DFT results

[GGA-PBE] Sc3In2N5, (100) film, about 9 Å thick ({211} on the underlying cubic axes), with Al for the outermost Sc: electron affinity (EA) = 4.32 eV
[GGA-PBE] rock salt magnesium oxide, neutral Li interstitial (Li(i)), 54-atom supercell, Mg-rich conditions: E_form = 4.94 eV
[GGA-PBE] Si3Ge2Sn (P3m1), neutral H interstitial (H(i)), 24-atom supercell, referenced to the pure elements (remark: doubtful: it includes the strain energy of another functional's geometry): E_form = 1.38 eV
[GLLB-SC] WMoSe4 (Pmmn), two-dimensional crystal, layer number N = 1: harmonic average of the effective mass of holes over crystal directions = 0.538 m₀
[GGA-PBEsol] GaAl5Sb6 (Pm): calculated largest energy gap near the Fermi level = 0.810 eV, calculated E_gap (HOMO-LUMO) = 0.810 eV
[GFN1-xTB (tight binding)] MoNbS4 (P-6m2): electronic DOS in a window of about ±0.4 eV centered on the Fermi energy = 0.469 states/eV per atom
[LDA] wurtzite gallium nitride (P63mc), (10-10)-oriented surface, slab thickness = 5.5 Å: electron affinity (EA) = 4.18 eV; vs measured: electron affinity = 4.06 eV ((10-10) face, scanning tunnelling spectroscopy in vacuum)
[HSEsol] In2ScAlN4 (Cm), (010) surface, 8.6 Å film: calculated minimum direct band gap = 2.036 eV